Calculated properties

## CaSn2S3 (I4/mmm)
PET-OMAD-S (machine-learned potential) results
Voigt–Reuss–Hill shear modulus: 25.19 GPa
VRH Young's modulus: 66.08 GPa
elastic stiffness c11: 96.98 GPa
elastic stiffness c12: 61.45 GPa
elastic stiffness c13: 17.16 GPa
elastic stiffness c33: 140.0 GPa

## Ba₃IrO₆ (Fm-3m, cubic)
MACE-MPA-0 (machine-learned potential) results
ΔH_f: -2.06 eV/atom

## TaMoSi (Pnma, orthorhombic)
SCAN results
remark: doubtful: it includes the strain energy of another functional's geometry
ΔH_f: -0.42 eV/atom

## As2Te3 (R-3c)
DFT-PBEsol results
mean atomic volume: 29.2 Å³ per atom
experimental value: As2Te3 (C2/m): volume 28.25 Å³/atom (diffraction)

## LaAgIn5 (P4/mmm)
DFT (r2SCAN) results
B_0: 56 GPa

## In2AlN3 (P3m1)
rSCAN results
harmonic average of the effective mass of holes over crystal directions: 0.370 m_e

## L12 TiPd₃
rVV10 results
remark: doubtful: the average over energy may be far from the value at the Fermi level itself, and can even change the other way
D(E) averaged from about 0.4 eV below to about 0.4 eV above E_F: 1.027 states/eV per atom

## C3I3Sb3 (R-3c), at 3 GPa
SOGGA results
calculated electronic band gap: 0.77 eV

## SrLaN (P4/nmm, tetragonal)
hybrid DFT (HSE06) results
calculated electronic band gap: 0.00 eV

## K₃NaNb₄O₁₂ (Im-3m, cubic), biaxial ε_∥ = -2.4%, (111) plane
DFT (r2SCAN) results
strain-induced change in total energy: 16.79 meV/atom
average in-plane normal stress (+ tensile, − compressive): -8.755 GPa

## Nb₂BiS₆ (C2/m, monoclinic)
r²SCAN-L results
D(E) averaged from about 0.2 eV below to about 0.2 eV above E_F: 0.147 states/eV per atom

## LaPd (Pnma, orthorhombic)
DFT (r2SCAN) results
mean atomic volume: 25.5 Å³ per atom

## HfTi₄S₁₀ (P-3m1, trigonal), biaxial ε_∥ = -1.5%, (0001) plane
rVV10 results
D(E) averaged from about 0.4 eV below to about 0.4 eV above E_F: 0.217 states/eV per atom

## La4Ti3O12 (R-3), -0.8% biaxial strain in the (0001) plane
GW (G0W0 from HSE06) results
calculated smallest valence-to-conduction band gap at the same k-point: 5.100 eV
experimental value: unstrained La4Ti3O12 (R-3): band gap 3.9 eV (powder, diffuse reflectance)

## Zr₂Pd₂InAs (I-42d, tetragonal)
DFT-PBEsol results
remark: without LO-TO splitting
highest-frequency Γ mode without LO–TO splitting: 228 cm-1

## Sc₂NAs (R-3m, rhombohedral)
DFT-PBEsol results
Debye temperature from elastic constants: 441.4 K